Simulation summary

compound & space group & system & functional & remark & ω$_{max}$(Γ) [cm^-1] & expt. \\
\hline
Al$_3$P$_2$As & Imm2, orthorhombic & - & PET-MAD-S 1.6 (machine-learned potential) & without LO-TO splitting & 429 & - \\
rutile ZnF$_2$ & - & at 6 GPa & GGA-PBEsol & without LO-TO splitting & 552 & ZnF2 (rutile, P42/mnm) at ambient pressure: highest zone-centre phonon = 522 cm⁻¹ (B2g Raman) \\
ordered Hf$_{0.5}$Ti$_{0.5}$B & P4/mmm, tetragonal & - & r²SCAN & without LO-TO splitting & 624 & - \\
rock salt NaCl & - & under biaxial strain of -1.5% in the (001) plane & optB88-vdW & without LO-TO splitting & 199 & NaCl (Fm-3m): highest zone-centre phonon = 164 cm⁻¹ (film, far-infrared transmission) \\
GaAl$_2$PAs$_2$ & P3m1, trigonal & - & GGA-PBEsol & without LO-TO splitting & 420 & - \\
HfMo$_3$N$_4$ & P$\bar{6}$m2, hexagonal & - & r²SCAN & without LO-TO splitting & 634 & - \\
ordered Ta$_{0.5}$Nb$_{0.5}$C & P$\bar{4}$m2, tetragonal & - & GGA-PBE & without LO-TO splitting & 703 & - \\
B2 AuZn & Pm$\bar{3}$m, cubic & - & GGA-PBEsol & without LO-TO splitting & 144 & - \\